DFT results

HSE06 gives SnHfBa₂O₆ (P4/mmm) a calculated band gap E_g of 3.3 eV.

HSE06 predicts that InLiSe₂ (I4₁/amd) has a calculated band gap E_g of 1.1 eV. Experimentally, InLiSe2 (Pna21) has a band gap of 2.85 eV.

r²SCANh predicts that HgRb₂H₄ (Pnma) has a calculated band gap E_g of 4.4 eV.

r2SCAN predicts that Sn₂₇Sr₅₃ (F-43m) has a calculated band gap E_g of 0.0 eV.

r2SCAN predicts that Zr₉Hf₃O₂₃ (P1) has a calculated band gap E_g of 1.5 eV.

HSE06 gives Ba2Ca2MgSi2N6 (C2/c) a calculated band gap E_g of 3.2 eV.

G0W0 with spin-orbit coupling gives Bi₂LiNaSe₄ (P2/m) a calculated band gap E_g of 1.2 eV.

HSE06 predicts that Ga₂MgI₈ (C2/m) has a calculated band gap E_g of 2.8 eV.

HSE06 gives CdZnSe2 (P-4m2) a calculated band gap E_g of 1.8 eV. In experiments on CdZnSe2 (alloy, F-43m), the band gap is 2.1 eV (experimental value quoted from Adachi's 2009 compilation).

HSE06 gives LuF₃ (P-3c1) a calculated band gap E_g of 10.1 eV.

HSE06 gives GeS (R-3) a calculated band gap E_g of 1.1 eV. Measurements on GeS (orthorhombic, Pnma) find a band gap of 1.8 eV.

r2SCAN predicts that IrHo (Pm-3m) (remark: 4f levels left out) has a calculated band gap E_g of 0.0 eV.

HSE06 gives CdGe₂O₅ (Pbam) a calculated band gap E_g of 3.7 eV.

HSE06 predicts that Ag₂RaSiS₄ (Ama2) has a calculated band gap E_g of 2.5 eV.

HSE06 gives Mg4CdO5 (C2/m) a calculated band gap E_g of 4.4 eV.

HSE06 gives KNa7Ba4Mg4(PO4)8 (P1) a calculated band gap E_g of 7.0 eV.